revPBE gives zinc-blende AlAs in F-43m (+0.8% uniaxial strain along [001]) a theoretical band gap of 1.54 eV. In the lab, unstrained AlAs (zincblende, F-43m) shows a band gap of 2.15 eV (300 K, indirect, excitonic gap, photoluminescence).

PBEsol gives bcc Mo (applied [110]–[001] shear of +3%) a theoretical band gap of 0.00 eV. Experimentally, unstrained Mo (Im-3m) has a band gap of 0 eV (a metal, no gap).

r2SCAN gives niobium vanadium carbide (NbVC2) in P3m1 (using the NbSiC2 cell parameters) a theoretical band gap of 0.00 eV.

LDA predicts that BaSi4 in I4/mmm has a theoretical band gap of 0.00 eV.

PBEsol predicts that AuCu3-type YIn3 in Pm-3m (+1% (001) biaxial strain) has a theoretical band gap of 0.00 eV. Experiment gives unstrained YIn3 (L1_2, Pm-3m) a band gap of 0 eV (a metal, no gap).

GW (G0W0 from PBE) gives C in Fd-3m (under uniaxial strain of +0.8% in the [001] direction) a theoretical band gap of 5.37 eV. Experiment gives unstrained C (diamond, Fd-3m) a band gap of 5.5 eV (bulk).

PBE0@PBE predicts that Ca4S3O in Pm-3m has a theoretical band gap of 4.47 eV.

LDA gives Ti2AlC MAX phase (+1% (0001) biaxial strain) a theoretical band gap of 0.00 eV. When unstrained Ti2AlC (MAX phase, P63/mmc) is measured, the band gap is 0 eV (a metal, no gap).

PBEsol predicts that A15 Mo3Ga (using the Mo3Al cell parameters) has a theoretical band gap of 0.00 eV. Measurements on unstrained Mo3Ga (Pm-3n) find a band gap of 0 eV (a metal, no gap).

HSE06@PBE predicts that ordered Ga0.5Al0.5Sb in P-4m2 (+2.4% (001) biaxial strain) has a theoretical band gap of 0.72 eV.

WC gives titanium palladium silicide (TiPdSi) in F-43m a theoretical band gap of 0.82 eV.

PBEsol gives the Co-Rh-Al compound CoRhAl3 in P3m1 a theoretical band gap of 0.00 eV.

PBEsol+D3 predicts that rubidium antimonide (Rb3Sb) in Fm-3m (using the K3Sb cell parameters) has a theoretical band gap of 0.86 eV. Measurements on Rb3Sb (cubic, Li3Bi type, Fm-3m) find a band gap of 1.0 eV (p-type).

GW (G0W0 from PBE) predicts that half-Heusler LiZnAs (P = 16 GPa) has a theoretical band gap of 1.21 eV. Experiment gives LiZnAs (F-43m) at ambient pressure a band gap of 1.5 eV (direct).

HSE06 gives HT-LiCoO2 a theoretical band gap of 4.14 eV.

HSE06 gives AlBN2 in P3m1 a theoretical band gap of 5.47 eV.